Computed values

wurtzite aluminium antimonide by SCAN → bulk modulus 56 GPa [lab value: AlSb (4-coordinated, F-43m): bulk modulus = 57.3 GPa]
Pt (Fm-3m) by PBEsol → bulk modulus 292 GPa [lab value: bulk modulus = 277 GPa (equation of state from compression to 100 GPa)]
RuCoIr2Si8 (P2/m) by PET-OMat-S (machine-learned potential) → bulk modulus 167 GPa
F3LiNi (Pm-3m, No. 221) by PBEsol (remark: doubtful) → bulk modulus 98 GPa
tiemannite (mercury(II) selenide), in the CdSe lattice by PBEsol → bulk modulus 58 GPa [lab value: unstrained HgSe (F-43m): bulk modulus = 53.8 GPa]
PtSe4Zr (P2/m, No. 10) by SevenNet-0+D3(BJ) (machine-learned potential) → bulk modulus 61 GPa
hafnium(IV) carbide (HfC) (P6_3/mmc, No. 194) by PBE → bulk modulus 189 GPa [lab value: HfC (Fm-3m): bulk modulus = 242 GPa (room-temperature experiment of Brown et al. 1966)]
fluorite-type SnO2 (Fm-3m), on the lattice of ZrO2 by r2SCAN → bulk modulus 217 GPa [lab value: unstrained SnO2 (P42/mnm): bulk modulus = 205 GPa]
Au2CuInSn4 (P2/m, No. 10) by PET-OMat-S (machine-learned potential) → bulk modulus 52 GPa
H4MgO4Zn (C2/m, No. 12) by PBE+D3(BJ) → bulk modulus 59 GPa
Al2SeTe (R3m, No. 160) by PBE+D3(BJ) → bulk modulus 28 GPa
N2NbTi (Pmm2, No. 25), in the TiWN2 lattice by PBEsol → bulk modulus 352 GPa
CuTa2 (P4/mmm, No. 123) by PW91 → bulk modulus 175 GPa
Al4PtTi3 (Pm, No. 6) by PET-OMAD-S (machine-learned potential) → bulk modulus 124 GPa
CdS3Zn2 (P6_3mc, No. 186) by Stillinger-Weber (force field) → bulk modulus 82 GPa
C2SiTa (P3m1, No. 156) by PET-OMat-S (machine-learned potential) → bulk modulus 189 GPa
CdNa2Pb (F-43m, No. 216) by PET-MAD-S 1.6 (machine-learned potential) → bulk modulus 27 GPa
CaO6Ru2Sr (Fm-3m, No. 225) by MACE-MPA-0 (machine-learned potential) → bulk modulus 173 GPa
Co2Fe3Ni (P4/mmm, No. 123) by EAM (force field) → bulk modulus 166 GPa
AlHfPd (F-43m, No. 216), in the HfAuAl lattice by PET-OMat-S (machine-learned potential) → bulk modulus 106 GPa
AuYSe2 (P3m1) by SevenNet-0 (machine-learned potential) (remark: doubtful: it relaxed to a cell whose proportions differ from the given one's by over 8%) → bulk modulus 23 GPa
Cd3S4Zn (P-43m, No. 215) by PBEsol → bulk modulus 66 GPa
AgAu2I8Li (P-1, No. 2) by SevenNet-0+D3(BJ) (machine-learned potential) → bulk modulus 20 GPa
zinc-blende tin monocarbide (F-43m, No. 216) by PET-OMat-S (machine-learned potential) → bulk modulus 119 GPa